At the r²SCAN level, Zr2PdCu3In2 (P-4m2) shows a N(E) within ~0.4 eV of EF of 0.271 states/eV per atom.

At the MS-B86bl level, Cu2Sb-type MnAlGe (P4/nmm) shows a N(E) within ~0.4 eV of EF of 0.372 states/eV per atom, a near-EF spin polarization of -12.32 % and a largest local spin magnetic moment μ_spin of 1.969 μB. In the lab, MnAlGe (P4/nmm) shows an ordered moment of 1.4 μB (powder, for Mn, neutron diffraction).

According to SOGGA, a neutral Zr interstitial in Mg2Zr2Ti (I4/mmm) (65-atom cell) has a N(E) within ~0.4 eV of EF of 0.814 states/eV per atom.

According to r2SCAN+SOC, neutral Cu on the Ru site (Cu_Ru) in Al4Co2CuRu (I4/mmm, #139) (supercell size: 32 atoms) has a N(E) within ~0.4 eV of EF of 0.365 states/eV per atom.